Calculated properties

Ag2CoI4 (P-42m), spins up-up-down | r²SCAN+rVV10 | maximum atom-resolved spin moment 2.442 Bohr magnetons | E − E(parallel-spin start) -3.116 meV per Co atom
KCoBr$_3$ (P6$_3$/mmc), FM ordering | DFT (r2SCAN) | maximum atom-resolved spin moment 2.575 Bohr magnetons
GdAuOSe (P4/nmm) | PBEsol+SOC | maximum atom-resolved spin moment 6.724 Bohr magnetons | largest orbital moment magnitude on any atom 0.024 Bohr magnetons
LiVBr$_4$ (P2/m), moments aligned in the same direction | rVV10 | maximum atom-resolved spin moment 1.923 Bohr magnetons | DOS near E$_F$ (about ±0.4 eV) 0.527 states/eV per atom | degree of spin polarisation around E$_F$ 99.99 %
InFe$_5$S$_8$ (C2/m) | hybrid DFT (HSE06) (remark: doubtful) | maximum atom-resolved spin moment 1.210 Bohr magnetons
TiVPtS6 (Cm), -1% biaxial strain in the (010) plane | BEEF-vdW | maximum atom-resolved spin moment 1.036 Bohr magnetons | strain-induced change in total energy 1.035 meV/atom | average in-plane stress (tensile positive) -0.679 GPa
YInMn$_2$O$_7$ (Imma) | HSEsol | maximum atom-resolved spin moment 3.024 Bohr magnetons
MnRhCl$_6$ (C2), spin spiral, turn angle 120° | LDA+U | maximum atom-resolved spin moment 3.914 Bohr magnetons | energy relative to the solution from a ferromagnetic initial guess 2.991 meV per Mn atom
K$_2$NiCl$_5$ (I4mm) | mBJ | maximum atom-resolved spin moment 1.168 Bohr magnetons
KH$_3$Cu$_2$S$_2$O$_{10}$ (C2/m) | hybrid DFT (HSE06) | maximum atom-resolved spin moment 0.779 Bohr magnetons
Cs2MgMnAg2S4 (C222) | DFT (r2SCAN) | maximum atom-resolved spin moment 4.319 Bohr magnetons | median energy of optical transitions 6.237 eV
MnPtSe$_3$S (Pm), moments aligned in the same direction | DFT (LDA) | maximum atom-resolved spin moment 2.568 Bohr magnetons
Gd3NbO7 (C2221), +3% shear strain between [010] and [100] | hybrid DFT (HSE06) | maximum atom-resolved spin moment 6.845 Bohr magnetons
GdSF (P4/nmm) | DFT-PBEsol | maximum atom-resolved spin moment 6.786 Bohr magnetons
Cr$_4$PdAlS$_8$ (F$\bar{4}$3m), ↑↑↓↓ | DFT (LDA) | maximum atom-resolved spin moment 2.317 Bohr magnetons | relative energy (ferromagnetic start = 0) 35.83 meV per Cr atom
Ca$_2$IrGaO$_6$ (C2/m), +0.75% equibiaxial strain in (010) | hybrid DFT (HSE06) | maximum atom-resolved spin moment 1.260 Bohr magnetons
NaSr$_2$Fe$_2$N$_3$ (C2/c), uniaxial strain ∥ [100]: -4.5% | mBJ | maximum atom-resolved spin moment 2.706 Bohr magnetons
NiCo2HfO6 (R3), +2.4% biaxial strain in the (0001) plane | TASK | maximum atom-resolved spin moment 3.066 Bohr magnetons
GdSH (P4/nmm), pressure: 4 GPa | hybrid DFT (HSE06) | maximum atom-resolved spin moment 6.862 Bohr magnetons
BaVCl$_6$ (R$\bar{3}$) | DFT (LDA) | maximum atom-resolved spin moment 1.048 Bohr magnetons
K$_2$MnFeF$_7$ (Imma) | DFT (r2SCAN) | maximum atom-resolved spin moment 4.570 Bohr magnetons
Na$_2$AuCoO$_4$ (Pm) | DD-r²SCANH | maximum atom-resolved spin moment 1.843 Bohr magnetons
Fe4Ni3 (I4/mmm) | DFT-PBEsol | maximum atom-resolved spin moment 2.389 Bohr magnetons
NaNiO$_2$ (P2/c), fixed NaMnO$_2$ cell | hybrid DFT (HSE06) | maximum atom-resolved spin moment 0.934 Bohr magnetons; vs observed: unstrained NaNiO2 (monoclinic Jahn-Teller distorted layered structure, C2/m): ordered moment 1 μB (powder, for Ni, neutron diffraction)
rocksalt NpBi | PBEsol+SOC | maximum atom-resolved spin moment 3.463 Bohr magnetons | largest orbital moment magnitude on any atom 4.159 Bohr magnetons; vs observed: ordered moment 2.48 μB (for Np, neutron diffraction)
LaMnSbO$_6$ (P312) | hybrid DFT (HSE06) | maximum atom-resolved spin moment 2.766 Bohr magnetons
ilmenite-type NiTiO$_3$, uniaxially strained by +2% along [0001], zero transverse strain | DFT-PBEsol | maximum atom-resolved spin moment 1.497 Bohr magnetons | strain-induced change in total energy 3.041 meV/atom | longitudinal stress in uniaxial tension (+) or compression (−) 5.301 GPa; vs observed: unstrained NiTiO3 (R-3): ordered moment 2.3 μB (for Ni, neutron diffraction)
MnO (Cm), pressure: 8 GPa | PBEsol+SOC | maximum atom-resolved spin moment 4.041 Bohr magnetons | largest orbital moment magnitude on any atom 0.001 Bohr magnetons; vs observed: MnO (Fm-3m) at ambient pressure: ordered moment 4.79 μB (for Mn)
InNiF$_6$ (R$\bar{3}$), ferromagnetic (10$\bar{1}$0) planes stacked antiferromagnetically | DFT-PBEsol | maximum atom-resolved spin moment 0.789 Bohr magnetons | total energy minus that of the run with ferromagnetic starting moments 9.10 meV per Ni atom
GaCoF$_6$ (R$\bar{3}$), uniaxial strain ∥ [0001]: -0.75% | hybrid DFT (HSE06) | maximum atom-resolved spin moment 3.343 Bohr magnetons
CrBi$_4$Te$_7$ (C2/m), under biaxial strain of +1.6% in the (010) plane, other dimensions fixed | hybrid DFT (HSE06) | maximum atom-resolved spin moment 3.792 Bohr magnetons
V$_2$OH$_2$F$_2$ (C2/c), +2.4% shear deformation between [010] and [001] | DFT (r2SCAN) | maximum atom-resolved spin moment 1.563 Bohr magnetons | strain-induced change in total energy 1.335 meV/atom | shearing stress (τ) 1.631 GPa